{"compound": "Al2PAs", "space_group": "F-43m", "system": "on the lattice of Ga2PAs", "method": "DFT (LDA)", "theoretical direct band gap [eV]": 1.280}
{"compound": "ordered Sn₀.₅Ge₀.₅O₂", "space_group": "Cmmm", "system": "uniaxially strained by +0.5% along [100]", "method": "AM05", "theoretical direct band gap [eV]": 0.300}
{"compound": "YSc₂In₃N₆", "space_group": "C2/m", "system": "+1.5% biaxial (010) strain at constant perpendicular cell length", "method": "HSE03", "theoretical direct band gap [eV]": 2.821}
{"compound": "Zr3N4", "space_group": "I-43d", "method": "DFT-PBEsol", "theoretical direct band gap [eV]": 1.612, "measured": "Zr3N4 (cubic Th3P4 type, I-43d): band gap 1.6 eV (direct; spectroscopy combined with theory, soft X-ray spectroscopy)"}
{"compound": "AlB₃N₃P", "space_group": "Imm2", "system": "P = 3 GPa", "method": "HSE06@PBE", "theoretical direct band gap [eV]": 2.931}
{"compound": "Cu₂InAlO₄", "space_group": "C2/m", "system": "+1% (010) biaxial strain", "method": "DFT-PBE", "theoretical direct band gap [eV]": 1.084}
{"compound": "Sb₂Se₃", "space_group": "Pnma", "method": "PBE+D3", "theoretical direct band gap [eV]": 0.747, "measured": "smallest direct gap 1.17 eV (orthorhombic, 298 K)"}
{"compound": "CaTiO₃", "space_group": "Pm3̄m", "system": "keeping the SrTiO₃ lattice", "method": "DFT-PBE", "theoretical direct band gap [eV]": 2.291, "measured": "unstrained CaTiO3 (orthorhombic perovskite, Pnma): smallest direct gap 3.5 eV (Gamma-Gamma, approximate)"}
{"compound": "ordered MgTe₀.₅S₀.₅", "space_group": "P4̄m2", "method": "PBE0", "theoretical direct band gap [eV]": 3.232}
{"compound": "NaCuO", "space_group": "I4/mmm", "method": "DFT-PBE", "theoretical direct band gap [eV]": 1.387}
{"compound": "cubic perovskite LaScO₃", "space_group": "Pm3̄m", "method": "DFT-PBE", "theoretical direct band gap [eV]": 2.666, "measured": "LaScO3 (Pnma): band gap 6.0 eV (onset of optical conductivity)"}
{"compound": "ordered Cd₀.₅Zn₀.₅S", "space_group": "P3m1", "method": "DFT-r2SCAN", "theoretical direct band gap [eV]": 1.827}
{"compound": "GeC", "space_group": "P6₃/mmc", "system": "P = 1.5 GPa", "method": "PBE0", "theoretical direct band gap [eV]": 1.603}
{"compound": "LaIn₂BO₆", "space_group": "R32", "method": "DFT-PBEsol", "theoretical direct band gap [eV]": 1.173}
{"compound": "Cd2ZnS2Se", "space_group": "Imm2", "system": "-1.6% biaxial strain in the (010) plane", "method": "GLLB-SC", "theoretical direct band gap [eV]": 1.870}
{"compound": "Sc₆GaN₇", "space_group": "Immm", "system": "+1% biaxial (100) strain at constant perpendicular cell length", "method": "DFT-PBE", "theoretical direct band gap [eV]": 0.506}
{"compound": "BaCaHf₂O₆", "space_group": "P4/mmm", "system": "P = 3 GPa", "method": "PBE0", "theoretical direct band gap [eV]": 5.968}
{"compound": "NaAuBr₂", "space_group": "R3̄m", "method": "optB88-vdW", "theoretical direct band gap [eV]": 0.952}
{"compound": "Mo₄S₄Se₃Te", "space_group": "Pm", "method": "HSE06@PBE", "theoretical direct band gap [eV]": 1.592}
{"compound": "ordered In₁.₅Al₀.₅O₃", "space_group": "R3", "system": "uniaxially strained by -2.4% along [0001]", "method": "GW (G0W0 from PBE)", "theoretical direct band gap [eV]": 3.044}
{"compound": "ordered In₀.₅Ga₀.₅N", "space_group": "P4̄m2", "method": "WC", "theoretical direct band gap [eV]": 0.367, "measured": "In0.5Ga0.5N (alloy, wurtzite, P63mc): band gap 1.75 eV (film, 295 K, optical absorption)"}
{"compound": "CsCl-type RbBr", "method": "GW (G0W0 from PBE)", "theoretical direct band gap [eV]": 6.657, "measured": "RbBr (Fm-3m): band gap 7.2 eV"}
{"compound": "Ga₂Al₃P₂As₃", "space_group": "Imm2", "method": "HSE06@PBE", "theoretical direct band gap [eV]": 2.005}
{"compound": "4H-Ge", "space_group": "P63/mmc", "system": "-2% biaxial strain in the (0001) plane", "method": "DFT-PBEsol", "remark": "doubtful: the gap is so narrow that the bands may be crossed or inverted", "theoretical direct band gap [eV]": 0.044}
{"compound": "CuP₂", "space_group": "P2₁/c", "system": "uniaxially strained by +2.4% along [010]", "method": "HSE06+D3(BJ)", "theoretical direct band gap [eV]": 1.488}
{"compound": "K2TaNbO6", "space_group": "R3m", "system": "-2.25% biaxial strain in the (0001) plane", "method": "DFT-HSE06", "theoretical direct band gap [eV]": 3.496}
{"compound": "Ca2AlTaO6", "space_group": "I4/m", "system": "at 12 GPa", "method": "HSE06@PBE", "theoretical direct band gap [eV]": 6.195}
{"compound": "Ge₂Si", "space_group": "P3m1", "method": "GW (G0W0 from PBE)", "theoretical direct band gap [eV]": 1.172}
{"compound": "Sr₂InSbN₄", "space_group": "C2/m", "method": "PBE0@PBE", "theoretical direct band gap [eV]": 2.179}
{"compound": "BiInS2Te", "space_group": "Imm2", "method": "DFT-HSE06", "theoretical direct band gap [eV]": 1.979}
{"compound": "Mg₂Cd₂HgSe₅", "space_group": "P3m1", "method": "HSE06@PBE", "theoretical direct band gap [eV]": 0.993}
{"compound": "1T-SnSe2", "space_group": "P-3m1", "method": "DFT-HSE06", "theoretical direct band gap [eV]": 1.528, "measured": "smallest direct gap 1.97 eV (CdI2 type, single crystal, 77 K, allowed direct transitions, optical absorption edge)"}